Computed values

We ran PBE on trigonal ZnCu5 (P-3m1) and found that its density of states within about 0.2 eV of the Fermi level is 0.295 states/eV per atom.
We ran PBEsol on ZrTiSiGe (Pmmm) and found that its density of states within about 0.2 eV of the Fermi level is 0.540 states/eV per atom.
We ran r²SCAN on cubic SnCoFeMn (F-43m) and found that its density of states within about 0.2 eV of the Fermi level is 1.033 states/eV per atom, its mean Fermi velocity is 2.653 10⁵ m/s, its spin polarisation near the Fermi level is -51.31 % and its largest spin moment on one atom is 3.134 μB.
We ran LAK on rhombohedral AlMnBi2O6 (R3) and found that its density of states within about 0.2 eV of the Fermi level is 0.299 states/eV per atom, its spin polarisation near the Fermi level is 100 % and its largest spin moment on one atom is 3.753 μB.
When RuSi (Fm-3m) (at 4.5 GPa) is calculated with LDA (remark: doubtful), the density of states within about 0.2 eV of the Fermi level is 0.274 states/eV per atom and the mean Fermi velocity is 3.241 10⁵ m/s.
We ran PBE on InGaPSb (P3m1) (on the lattice of InGaAsSb) and found that its density of states within about 0.2 eV of the Fermi level is 0.156 states/eV per atom and its mean Fermi velocity is 3.222 10⁵ m/s.
When tetragonal In6ZrBa (P4/mmm) (+2% [001] uniaxial strain, lateral dimensions fixed) is calculated with PBEsol, the density of states within about 0.2 eV of the Fermi level is 0.477 states/eV per atom, the energy relative to the unstrained cell is 1.879 meV/atom and the uniaxial stress, positive in tension is 1.719 GPa.
We ran WC on monoclinic Sn2Ni3PdSi2 (Pm) (-1.5% (001) biaxial strain) and found that its density of states within about 0.2 eV of the Fermi level is 0.490 states/eV per atom, its energy relative to the unstrained cell is 3.267 meV/atom and its mean in-plane stress, positive in tension is -2.029 GPa.
We ran PW91 on tetragonal TaHfC2 (P4/mmm) and found that its density of states within about 0.2 eV of the Fermi level is 0.268 states/eV per atom and its mean Fermi velocity is 7.907 10⁵ m/s.
We ran r²SCAN on NbWC (P3m1) (+0.5% uniaxial strain along [11-20]) and found that its density of states within about 0.2 eV of the Fermi level is 0.344 states/eV per atom and its mean Fermi velocity is 6.632 10⁵ m/s.
We ran PBE on HfZr2CN2 (I4mm) and found that its density of states within about 0.2 eV of the Fermi level is 0.264 states/eV per atom.
When face-centered cubic nickel ((111) plane strained biaxially by +1.5%, remaining dimensions unchanged) is calculated with PBEsol, the density of states within about 0.2 eV of the Fermi level is 1.709 states/eV per atom, the mean Fermi velocity is 2.783 10⁵ m/s, the spin polarisation near the Fermi level is -79.77 %, the largest spin moment on one atom is 0.629 μB, the energy relative to the unstrained cell is 7.236 meV/atom and the mean in-plane stress, positive in tension is 7.435 GPa. When unstrained Ni (fcc, Fm-3m) is measured, the ordered moment is 0.6 μB (for Ni, 0 K, neutron diffraction).
When tetragonal yttrium dicarbide is calculated with rSCAN, the density of states within about 0.2 eV of the Fermi level is 0.248 states/eV per atom and the mean Fermi velocity is 9.614 10⁵ m/s.
When hexagonal TiAlGeN (P-6m2) (at 1.5 GPa) is calculated with PBEsol (remark: doubtful), the density of states within about 0.2 eV of the Fermi level is 0.318 states/eV per atom.
When tetragonal HfCo2Si2 (I4/mmm) (under uniaxial strain of +0.8% in the [001] direction) is calculated with PBEsol, the density of states within about 0.2 eV of the Fermi level is 0.487 states/eV per atom, the energy relative to the unstrained cell is 0.616 meV/atom and the uniaxial stress, positive in tension is 2.220 GPa.
We ran PW91 on orthorhombic VTa2C3 (Immm) and found that its density of states within about 0.2 eV of the Fermi level is 0.445 states/eV per atom.
When GeSi3C (R3m) (+2.4% biaxial strain in the (0001) plane) is calculated with PBE, the density of states within about 0.2 eV of the Fermi level is 0.068 states/eV per atom, the energy relative to the unstrained cell is 10.97 meV/atom and the mean in-plane stress, positive in tension is 4.377 GPa.
When orthorhombic LaLiGeP2 (Pmmm) is calculated with WC (remark: doubtful), the density of states within about 0.2 eV of the Fermi level is 0.291 states/eV per atom.
We ran PBE on tetragonal Pt3Co2Rh (P4/mmm) (under uniaxial strain of -0.5% in the [100] direction) and found that its density of states within about 0.2 eV of the Fermi level is 1.327 states/eV per atom, its spin polarisation near the Fermi level is -17.50 %, its largest spin moment on one atom is 1.973 μB, its energy relative to the unstrained cell is 0.310 meV/atom and its uniaxial stress, positive in tension is -1.682 GPa.
When hexagonal PtTe (P6_3/mmc) is calculated with optB86b-vdW, the density of states within about 0.2 eV of the Fermi level is 0.559 states/eV per atom and the mean Fermi velocity is 6.423 10⁵ m/s.
When rocksalt zirconium nitride is calculated with AM05, the density of states within about 0.2 eV of the Fermi level is 0.327 states/eV per atom and the mean Fermi velocity is 10.34 10⁵ m/s.
When hexagonal TaFeTe4 (P-6m2) is calculated with LDA, the density of states within about 0.2 eV of the Fermi level is 0.807 states/eV per atom, the spin polarisation near the Fermi level is -16.26 % and the largest spin moment on one atom is 1.649 μB.
We ran PBE on WMo2CrN4 (P3m1) (-1% biaxial strain in the (0001) plane) (remark: doubtful) and found that its density of states within about 0.2 eV of the Fermi level is 0.480 states/eV per atom, its energy relative to the unstrained cell is 4.619 meV/atom and its mean in-plane stress, positive in tension is -7.377 GPa.
We ran r²SCAN on tetragonal SnAuNi2 (P4/mmm) and found that its density of states within about 0.2 eV of the Fermi level is 0.560 states/eV per atom and its mean Fermi velocity is 4.061 10⁵ m/s.
We ran PBEsol on orthorhombic Si2CSn (Pmm2) (at 9 GPa) and found that its density of states within about 0.2 eV of the Fermi level is 0.237 states/eV per atom and its mean Fermi velocity is 8.887 10⁵ m/s.
When rocksalt titanium nitride is calculated with WC, the density of states within about 0.2 eV of the Fermi level is 0.403 states/eV per atom and the mean Fermi velocity is 7.319 10⁵ m/s.
When cubic Au7V (Fm-3m) is calculated with PBEsol, the density of states within about 0.2 eV of the Fermi level is 0.718 states/eV per atom, the spin polarisation near the Fermi level is 44.15 % and the largest spin moment on one atom is 2.514 μB.
We ran LDA on orthorhombic NbVSe4 (Cmmm) (+2% (001) biaxial strain) and found that its density of states within about 0.2 eV of the Fermi level is 0.779 states/eV per atom and its largest spin moment on one atom is 0.000 μB.
We ran PBE on monoclinic Ta3HfSi3Ge (Pm) and found that its density of states within about 0.2 eV of the Fermi level is 0.541 states/eV per atom.
We ran PBEsol on tetragonal MoTi2N3 (I4/mmm) and found that its density of states within about 0.2 eV of the Fermi level is 0.524 states/eV per atom.
When SiGe5C2 (P3m1) is calculated with LDA, the density of states within about 0.2 eV of the Fermi level is 0.285 states/eV per atom.
We ran PBEsol on HfRh3 (Pm-3m) (at 20 GPa) and found that its density of states within about 0.2 eV of the Fermi level is 0.762 states/eV per atom, its mean Fermi velocity is 4.841 10⁵ m/s and its melting point is 2953 K. In experiments on HfRh3 (Pm-3m) at ambient pressure, the melting point is 2278 K (quoted from Okamoto's review of the experimental Hf-Rh phase diagram).